| crystal | symmetry | system | lab value | method | remark | result |
|---|---|---|---|---|---|---|
| VFeP | Pnma | - | - | r2SCAN | - | modulus of rigidity (G) 138 GPa; Young's modulus 345 GPa |
| TaCo2Al5 | I4/mmm | - | - | r2SCAN | - | net magnetic moment μ 0.00 Bohr magnetons per atom |
| Bi₂FeGaO₆ | Pc | - | - | r2SCAN+U | - | modulus of rigidity (G) 41 GPa; Young's modulus 108 GPa |
| AlGeTe (0001) surface | R3̄m | - | - | r2SCAN+rVV10 | - | surface energy σ 0.12 J m⁻² |
| Y₅Sb₄ | I4/m | - | - | r2SCAN | - | theoretical density 5.39 g/cm^3; signed distance to the hull of all other phases (positive above) 119 meV per atom; cohesive energy 4.57 eV per atom; N(EF) 0.32 per eV per atom |
| NbGaGe (110) surface | Fdd2 | - | - | r2SCAN | - | WF 4.42 eV |
| BaTaO₃ | P6₃/mmc | - | - | derived from r2SCAN and from the RPA on formation and cohesion (on r2SCAN's orbitals) | - | abs(ΔEf(RPA) − ΔEf(DFT)) 0.03 eV per atom |
| LiClO₄ | Pnma | - | formation enthalpy = -380.74 kJ/mol, or -0.65768 eV/atom (298.15 K) | r2SCAN | - | heat of formation -0.65 eV per atom |
| TiB (211) surface | Pnma | - | - | r2SCAN | - | WF 3.80 eV |
| cubic perovskite BaNbO₃ | - | - | - | r2SCAN | - | modulus of rigidity (G) 100 GPa; Young's modulus 253 GPa |
| KCuMg₃V₃O₁₂ | C2/c | - | - | r2SCAN+U | - | bulk modulus B0 106 GPa |
| AgCoPO₄ | P1̄ | - | - | r2SCAN+U+rVV10 | - | modulus of rigidity (G) 35 GPa; Young's modulus 93 GPa |
| Be₂TeSe | I4̄2d | - | - | diffusion Monte Carlo on cohesion (with LDA's fixed nodes) | - | cohesive energy E_coh from diffusion quantum Monte Carlo 3.69 eV per atom |
| rock-salt LiCl | - | - | band gap = 9.4 eV | HSE06 | - | theoretical energy band gap 7.78 eV |
| Rb₄H₄Te₂O₁₀·10H₂O | P1̄ | - | - | r2SCAN+rVV10 | - | bulk modulus B0 32 GPa |
| Ti2NbC | C2/m | - | - | r2SCAN | - | heat of formation -0.48 eV per atom |
| CeNiC₂ | Amm2 | - | - | r2SCAN | the magnetic order is undecided | net magnetic moment μ 0.00 Bohr magnetons per atom |
| Ca2YBiO6 | R3 | - | - | r2SCAN | - | heat of formation -2.66 eV per atom |
| TaV₅C₃ (111) surface | C2/m | - | - | r2SCAN | - | surface energy σ 2.84 J m⁻² |
| YTh3As4 | Pm-3m | - | - | r2SCAN | - | net magnetic moment μ 0.00 Bohr magnetons per atom |
| Li2In(HPO4)(PO4) | P21 | (011) surface | - | r2SCAN | - | surface energy σ 0.81 J m⁻² |
| MgSO₄ | Pnma | - | MgSO4 (phase not stated): cohesive energy = 4.6779 eV per atom (298.15 K, atomisation enthalpy at 298 K) | diffusion Monte Carlo on cohesion (with LDA's fixed nodes) | - | cohesive energy E_coh from diffusion quantum Monte Carlo 4.71 eV per atom |
| Rb₂LiAlH₆ | P3̄m1 | - | - | r2SCAN | - | reaction energy for H₂ evolution 1.06 eV per molecule; mass of H₂ liberated in step 1 per unit mass of starting material 2.39 % |
| TaCuAl (102) surface | Amm2 | - | - | r2SCAN | - | surface energy σ 2.52 J m⁻² |
| C14 WBe₂ (112̄0) surface | P6₃/mmc | - | - | r2SCAN | - | surface energy σ 3.47 J m⁻² |
| Ge₄Se₃S | P1̄ | light: sun, lifetime: 1, gap: HSE06, bands: semilocal, electron mobility: 140, shift: 0.24 | - | a device simulation on DFT inputs | with an input set by hand | electron mobility μn in the solar cell 140.0 cm² V⁻¹ s⁻¹ |
| EuHg₃ | P6₃/mmc | - | - | r2SCAN | - | bulk modulus B0 42 GPa |
| ReNi (201) surface | P4/mmm | non-spin-polarized | - | r2SCAN | - | WF 4.97 eV |
| Sc2ReOs3 | P63/mmc | - | - | the RPA on the bulk modulus (on r2SCAN's orbitals) | - | bulk modulus K calculated within the RPA 246 GPa |
| CeB₂C | R3̄m | - | - | r2SCAN | - | net magnetic moment μ 0.00 Bohr magnetons per atom |
| TlLa₃O₆ | Ia3̄ | - | - | r2SCAN | - | heat of formation -2.90 eV per atom |
| AgIn3Sb2Te2 | P-4m2 | - | - | HSE06 | - | theoretical smallest valence-to-conduction band separation at the same k-point 0.39 eV |